Simulation summary

Crystal; Space group; System; measured; Theory; Remark; Result
Ge2N2O; No. 36; -; -; PBEsol; -; computed band-gap energy 2.66 eV
platinum iridium silicide PtIrSi2; No. 6; on the lattice of PtNiSi2; -; r2SCAN; -; "average distance from each atom to its closest neighbor 2.364 angstrom; avg. NN distance at the Ir site (10 neighbors) 2.575 angstrom"
palladium nickel silicide PdNi3Si4; No. 6; +1.5% biaxial strain in the (100) plane; -; PBE; -; "a-axis length 5.250 angstrom; b 3.422 angstrom; c 5.875 angstrom; crystallographic density D_x 6.212 g/cm^3; average distance from each atom to its closest neighbor 2.333 angstrom; minimum distance from Si to its nearest neighbors 2.266 angstrom"
palladium indium phosphide Pd5InP; No. 123; -; -; PET-OMat-S (machine-learned potential); -; formation energy per atom -0.56 eV per atom
SiGe; No. 51; -; -; r2SCAN; -; computed smallest direct gap 0.808 eV
Ti2CSn MAX phase; -; +4.5% shear strain between [0001] and [1-100]; -; WC; -; "density of states within about 0.2 eV of the Fermi energy 0.466 states/eV per atom; E_strained − E_unstrained 9.423 meV/atom; shearing stress 4.465 GPa"
W2Re2S3Se5; P3m1; -; -; PBE+D3(BJ); -; cell volume per atom 18.7 Å³/atom
rhombohedral LaFeO3; R-3c; spins alternating (0001) planes; LaFeO3 (Pnma): ordered moment 4.6 μB (for Fe); optB86b-vdW; -; "max. atomic spin moment m_s 3.661 μ_B; E − E_FM (reference started ferromagnetic) 65.88 meV per Fe atom"
CdPO3; No. 146; -; -; PBE; doubtful; reciprocal of the direction-averaged inverse hole effective mass 5.573 m_e
BaSrFeBiSe6; F-43m; -; -; PBE; -; formation energy per atom -0.70 eV per atom
SnNaTeSe; No. 160; at 8 GPa; -; PBE; -; cell volume per atom 24.5 Å³/atom
SnSe (tin selenide); No. 63; -0.5% uniaxial strain along [100]; unstrained SnSe (orthorhombic, distorted NaCl, Pnma): hole mass 0.15 m_e; r2SCAN; -; reciprocal of the direction-averaged inverse hole effective mass 0.141 m_e
intermetallic AgCuAl2; No. 10; +1.2% biaxial strain in the (001) plane; -; PBE; without LO-TO splitting; ω_max(Γ) 328 1/cm
AlB2P3; No. 156; +1% uniaxial strain along [0001]; -; PW91; doubtful: the gap is so narrow that the bands may be crossed or inverted; computed smallest direct gap 1.430 eV
barium strontium titanium oxide Ba2SrTi3O9; No. 99; +2.4% biaxial strain in the (001) plane, other dimensions held; -; PBEsol; doubtful; E_strained − E_unstrained 16.84 meV/atom
magnesium cadmium tin oxide MgCdSn2O6; No. 146; -; -; PBEsol; -; low-frequency dielectric constant 11.6
indium gallium telluride InGaTe2; -; two-dimensional structure; -; HSE03; -; computed smallest direct gap 1.797 eV
indium gallium aluminum phosphide InGaAlP3; No. 8; -4.5% uniaxial strain along [010]; -; GFN1-xTB (tight binding); -; cell volume per atom 22.6 Å³/atom
magnesium zinc oxide MgZnO2; No. 166; +1.5% uniaxial strain along [0001]; -; MACE-MPA-0 (machine-learned potential); -; cell volume per atom 10.0 Å³/atom
pyrargyrite silver thioantimonite; No. 161; +2.4% biaxial strain in the (0001) plane; unstrained Ag3SbS3 (R3c): volume 21.94 Å³/atom (diffraction); PET-OMat-S+D3(BJ) (machine-learned potential); -; cell volume per atom 21.3 Å³/atom
Cd2SnZnO4; Amm2; at 4 GPa; -; PBE+D3(BJ); -; "crystallographic density D_x 7.382 g/cm^3; average distance from each atom to its closest neighbor 2.146 angstrom; minimum distance from O to its nearest neighbors 2.030 angstrom"
scandium nickel vanadium oxide ScNi2VO6; No. 11; -; -; PBE+U; -; formation energy per atom -2.16 eV per atom
tantalum niobium carbide Ta3NbC4; No. 12; -; -; LDA; -; cell volume per atom 10.8 Å³/atom
Na2MgSn; P63/mmc; +2% uniaxial strain along [0001]; -; WC; -; lowest zone-center optical phonon frequency (negative if imaginary) 54.94 1/cm